Calculated properties

Compound; Symmetry; Functional; Remark; Result; observed
Hf2Pt2AlSb; I-42d; DFT (PBEsol); -; "elastic constant C44 78.76 GPa; highest Gamma-point phonon wavenumber of the calculated cell 303.4 1/cm; Hill-averaged Poisson ratio 0.305; longitudinal acoustic velocity (polycrystalline average) 4.469 km s⁻¹; S-wave velocity of the polycrystalline material 2.369 km s⁻¹; Debye temperature derived from elastic moduli 289.8 K"; -
rock-salt manganous sulfide; -; DFT (PBEsol); -; "elastic constant C44 35.08 GPa; largest atomic spin magnetic moment 3.774 μ_B; Hill-averaged Poisson ratio 0.221; longitudinal acoustic velocity (polycrystalline average) 5.295 km s⁻¹; S-wave velocity of the polycrystalline material 3.168 km s⁻¹; Debye temperature derived from elastic moduli 422.8 K"; C44 52 GPa (NaCl structure), ordered moment 4.54 μB (powder, for Mn, 4.2 K, neutron diffraction), Debye temperature 419 K (NaCl type, from elastic constants)
MnFe2Pt2Ni; P4/mmm; SevenNet-0 (machine-learned potential); not the ground state; "elastic constant C44 58.26 GPa; Hill-averaged Poisson ratio 0.396; longitudinal acoustic velocity (polycrystalline average) 5.309 km s⁻¹; S-wave velocity of the polycrystalline material 2.203 km s⁻¹; Debye temperature derived from elastic moduli 320.8 K"; -
SnPt3S8; P-3m1; PET-MAD-S 1.6+D3(BJ) (machine-learned potential); -; "elastic constant C44 19.98 GPa; highest Gamma-point phonon wavenumber of the calculated cell 344.8 1/cm; formation energy referenced to the P-3m1 phases of SnS2 and PtS2 -1.008 meV per atom; Hill-averaged Poisson ratio 0.230"; -
MnCr2O8; P-3; rVV10; -; "elastic constant C44 22.96 GPa; largest atomic spin magnetic moment 2.345 μ_B; Hill-averaged Poisson ratio 0.176"; -
Ti4MoN4; I4/m; PET-MAD-S 1.6 (machine-learned potential); -; "elastic constant C44 128.6 GPa; Hill-averaged Poisson ratio 0.260; longitudinal acoustic velocity (polycrystalline average) 8.483 km s⁻¹; S-wave velocity of the polycrystalline material 4.829 km s⁻¹; Debye temperature derived from elastic moduli 732.5 K"; -
CoNiCu; P4/nmm; PET-OMat-S (machine-learned potential); -; "elastic constant C44 110.7 GPa; Hill-averaged Poisson ratio 0.303; longitudinal acoustic velocity (polycrystalline average) 5.536 km s⁻¹; S-wave velocity of the polycrystalline material 2.941 km s⁻¹; Debye temperature derived from elastic moduli 438.6 K"; -
Hf2InAl; P4/mmm; PET-OMAD-S (machine-learned potential); -; "elastic constant C44 77.76 GPa; Hill-averaged Poisson ratio 0.273; longitudinal acoustic velocity (polycrystalline average) 4.163 km s⁻¹; S-wave velocity of the polycrystalline material 2.325 km s⁻¹; Debye temperature derived from elastic moduli 285.6 K"; -
Na2PbGeCl6; R3; PET-OMAD-S (machine-learned potential); -; "elastic constant C44 8.46 GPa; highest Gamma-point phonon wavenumber of the calculated cell 240.0 1/cm; Hill-averaged Poisson ratio 0.330; longitudinal acoustic velocity (polycrystalline average) 2.764 km s⁻¹; S-wave velocity of the polycrystalline material 1.393 km s⁻¹; Debye temperature derived from elastic moduli 155.1 K"; -
Ru7Ge2Si5; P4/mmm; PET-OMat-S (machine-learned potential); -; "elastic constant C44 76.48 GPa; Hill-averaged Poisson ratio 0.308"; -
HfCoGe2; P4/nmm; PET-OMat-S (machine-learned potential); -; "elastic constant C44 95.01 GPa; Hill-averaged Poisson ratio 0.257; longitudinal acoustic velocity (polycrystalline average) 4.828 km s⁻¹; S-wave velocity of the polycrystalline material 2.762 km s⁻¹; Debye temperature derived from elastic moduli 363.4 K"; -
SrCo2Ga2; I4/mmm; SevenNet-0 (machine-learned potential); -; "elastic constant C44 22.93 GPa; Hill-averaged Poisson ratio 0.357; longitudinal acoustic velocity (polycrystalline average) 4.101 km s⁻¹; S-wave velocity of the polycrystalline material 1.934 km s⁻¹; Debye temperature derived from elastic moduli 247.2 K"; -
La2Rh2Au; P4/mbm; SevenNet-l3i5 (machine-learned potential); -; "elastic constant C44 11.26 GPa; Hill-averaged Poisson ratio 0.416; longitudinal acoustic velocity (polycrystalline average) 3.289 km s⁻¹; S-wave velocity of the polycrystalline material 1.249 km s⁻¹; Debye temperature derived from elastic moduli 148.8 K"; -
RuRh2Co; P4/mmm; DFT (r2SCAN); doubtful; "elastic constant C44 181.2 GPa; Hill-averaged Poisson ratio 0.253; longitudinal acoustic velocity (polycrystalline average) 6.281 km s⁻¹; S-wave velocity of the polycrystalline material 3.612 km s⁻¹; Debye temperature derived from elastic moduli 506.1 K"; -
Sc6C2Bi3; I4/mmm; PET-OMat-S (machine-learned potential); -; "elastic constant C44 25.05 GPa; Hill-averaged Poisson ratio 0.276; longitudinal acoustic velocity (polycrystalline average) 4.348 km s⁻¹; S-wave velocity of the polycrystalline material 2.420 km s⁻¹; Debye temperature derived from elastic moduli 286.0 K"; -
VNi; P4/mmm; PET-OMat-S (machine-learned potential); -; "elastic constant C44 124.1 GPa; Hill-averaged Poisson ratio 0.304; longitudinal acoustic velocity (polycrystalline average) 6.347 km s⁻¹; S-wave velocity of the polycrystalline material 3.365 km s⁻¹; Debye temperature derived from elastic moduli 491.0 K"; -